First-principles data

crystal, space group, system, functional, theoretical smallest direct gap [eV], experiment
famatinite-type Ga3InP4, I-42m, -, HSE06@PBE, 2.147, -
ZnMgO2, P-6m2, +2% uniaxial strain along [1-100], GW (G0W0 from PBEsol), 3.748, "ZnMgO2 (alloy, P63mc): band gap = 4.5 eV (film)"
GaYN2, P-4m2, -3% biaxial strain in the (001) plane, GW (G0W0 from PBEsol), 2.707, -
AlGaInP3, P3m1, -, HSE06@PBE, 1.945, -
Al3GaN4, I-42m, -4.5% biaxial strain in the (100) plane, GLLB-SC, 5.626, "Al0.75Ga0.25N (alloy, wurtzite, P63mc): band gap = 5.25 eV (film, 300 K, deep-UV photoluminescence)"
BiCs3, Fm-3m, -, GW (G0W0 from PBE), 1.299, -
Zn2MgSSe2, I-4m2, -, WC, 1.799, -
CaMg2Sb2, P-3m1, -, PBEsol+D3(BJ), 1.439, -
dolomite (MgCaC2O6), -, -, PBE, 5.486, -
ZnSiN2, P3m1, +2% biaxial strain in the (0001) plane, PBEsol+U, 0.931, -
α-GaLiO2, -, -, HSE06@PBE, 5.901, GaLiO2 (Pna21): band gap = 5.2 eV
Cd2SSe, P3m1, -, HSE06, 1.772, -
zinc-blende CdTe, F-43m, "+2.4% biaxial strain in the (001) plane, other dimensions held", PBE0, 1.895, unstrained CdTe (F-43m): band gap = 1.49 eV (300 K)
Al3NP2, P3m1, on the lattice of Ga3NP2, B3LYP, 1.433, -
CaCN2, R-3m, -, HSE06@PBE, 5.638, -
RhKO2, R-3m, -, HSE06@PBE, 3.503, -